Simulation summary

[r2SCAN] Mg5Pd4Ga in P4/mmm, tetragonal: volume = 16.2 Å³/atom
[r2SCAN] Ca2Pt3Ge in R-3m, rhombohedral: volume = 18.5 Å³/atom
[r2SCAN] Cm2Sn2O7 in Fd-3m, cubic: volume = 13.5 Å³/atom
[r2SCAN] Sr2Cu3Ga4Ge in P-4m2, tetragonal: volume = 19.1 Å³/atom
[r2SCAN+U] NaNpF6 in Fm-3m: volume = 20.5 Å³/atom
[r2SCAN] CaMg2Sn2 in P4/nmm, tetragonal: volume = 26.8 Å³/atom
[r2SCAN+rVV10] C13H15NO4 in P-1: volume = 8.8 Å³/atom
[r2SCAN] La5As2O10Cl in C2/m: volume = 16.8 Å³/atom
[r2SCAN+rVV10] Sn(SO4)2 in C2/m: volume = 12.9 Å³/atom
[r2SCAN] La2CF in R3m, rhombohedral: volume = 19.9 Å³/atom
[r2SCAN] Sr3Au2 in P4/mbm: volume = 32.3 Å³/atom; vs lab value: Sr3Au2 (R-3): volume 32.59 Å³/atom (diffraction)
[r2SCAN] Ta2NbW2Mo4 in C2/m: volume = 16.4 Å³/atom
[r2SCAN+U+rVV10] Na2Mn2Cl7 in C2/m, monoclinic: volume = 26.8 Å³/atom
[r2SCAN] Ca2Pd3Ag in R-3m, rhombohedral: volume = 19.4 Å³/atom
[r2SCAN+rVV10] K3La2CeTe6 in C2/m, monoclinic: volume = 38.1 Å³/atom
[r2SCAN] Ag5Zn2Al2 in P-1: volume = 16.4 Å³/atom
[r2SCAN+rVV10] tricesium monoxide (Cs3O) in P63/mcm, hexagonal: volume = 60.8 Å³/atom
[r2SCAN] BaScIn2 in P4/mmm: volume = 29.3 Å³/atom
[r2SCAN] Pr2B5 in C2/c: volume = 14.0 Å³/atom; vs lab value: volume 13.57 Å³/atom (diffraction)
[r2SCAN] Ba2PtZn6Al in R-3m: volume = 22.5 Å³/atom
[r2SCAN] Nb2MnPd9 in P4/mmm, tetragonal: volume = 15.2 Å³/atom
[r2SCAN+U] Ba4Ta3VO12 in Im-3m, cubic: volume = 13.7 Å³/atom
[r2SCAN+U] chromium dioxide (CrO2) in C2/m, monoclinic: volume = 10.0 Å³/atom; vs lab value: CrO2 (P42/mnm): volume 9.50 Å³/atom (diffraction)
[r2SCAN] Ta4Nb4Mo3 in C2/m, monoclinic: volume = 17.3 Å³/atom